Calculated properties

crystal & space group & system & functional & remark & result & experiment \\
\hline
KMo$_3$N$_4$ & P-3m1 & - & r²SCAN & - & B$_0$ 233 GPa & - \\
Ca$_3$Al$_2$Si$_3$O$_{12}$ & Ia-3d & - & an estimate of Ce³⁺'s light (PBEsol ΔSCF and a learned potential's force constants, scaled to measurement) & - & estimated E$_{em}$ (Ce³⁺, 5d→4f) 2.46 eV & - \\
BiInF$_8$ & P-1 & (001) face, atoms: as cut & r2SCAN+rVV10 & - & semilocal IP 10.65 eV; electron affinity (semilocal DFT) 8.45 eV & - \\
YNi$_3$Cu$_2$ & P6/mmm & - & r²SCAN & - & G 68 GPa; Young's modulus E 176 GPa & - \\
ScHfO$_3$F & P2$_1$/c & - & r²SCAN & - & theoretical minimum direct energy gap 4.26 eV & - \\
YCoSi & P4/nmm & - & r²SCAN & the magnetic order is undecided & net spin moment 0.1 μ_B/atom & - \\
In$_3$Se$_4$S & R-3m & - & r2SCAN+rVV10 & - & average volume per atom 25 A^3/atom & - \\
Cu$_3$Ge$_5$P$_6$ & I-43m & - & HSE & - & theoretical energy gap 1.1 eV & - \\
Gd$_3$ZnO & Pm-3m & - & r2SCAN+rVV10 & - & G 50 GPa; Young's modulus E 125 GPa & - \\
RbBa$_2$HfTaO$_7$ & P4/mmm & - & r²SCAN & - & average volume per atom 16 A^3/atom & - \\
Ta$_{17}$Se$_3$S$_4$ & P4/nmm & - & r2SCAN+rVV10 & - & B$_0$ 98 GPa & - \\
MgAlSi10BO24 & P1 & - & r²SCAN & - & G 17 GPa; Young's modulus E 45 GPa & - \\
NaAl(CO$_3$)(OH)$_2$ & Imma & - & r²SCAN & - & average volume per atom 10 A^3/atom & volume = 9.84 Å³/atom (diffraction) \\
Cu$_5$Be$_2$B$_5$Te$_{12}$ & I-4 & - & r2SCAN+rVV10 & - & net spin moment 0.0 μ_B/atom & - \\
Ca$_2$NiCuAs$_2$ & P-6m2 & (10-12) face & r²SCAN & on the NiAs side of (10−12), C next to Ca and Ni, H to Ni & activation barrier E$_a$ for dissociative adsorption of CH$_4$(g) calculated with the r2SCAN functional 0.42 eV; ΔE‡_diss(CH$_4$*, r²SCAN) 0.60 eV; CH$_4$ dissociation TS energy (r2SCAN) 0.42 eV & - \\
double perovskite Sr$_2$NdSbO$_6$ & - & - & r²SCAN & - & mass density 6.03 g/cm3; formation energy with respect to competing phases -26 meV atom⁻¹ & Sr2NdSbO6 (tetragonal): density = 6.13 g/cm³ \\
half-Heusler TaFeSb & - & - & HSE & - & theoretical minimum direct energy gap 2.42 eV & - \\
MnNiGe & P-62m & - & r²SCAN & - & average volume per atom 13 A^3/atom & - \\
Mg4VS5 & I4/m & neutral V vacancy & r2SCAN+rVV10 & - & total magnetic moment change ΔM upon vacancy formation 2.04 μB & - \\
Sc$_3$InO$_6$ & Ibca & - & r²SCAN & - & net spin moment 0.0 μ_B/atom & - \\
LuY$_2$Ni & Pnma & - & r²SCAN & - & G 19 GPa; Young's modulus E 50 GPa & - \\
Sr$_3$Ge$_2$O$_7$ & I4/mmm & - & r²SCAN & - & average volume per atom 12 A^3/atom & - \\
Ag$_2$HgSiSe$_3$S & Cm & - & G0W0 with spin-orbit coupling & - & theoretical energy gap 1.3 eV & - \\
HgMoO$_4$ & P-1 & - & r2SCAN+U & - & average volume per atom 14 A^3/atom & HgMoO4 (C2/c): volume = 13.58 Å³/atom (diffraction) \\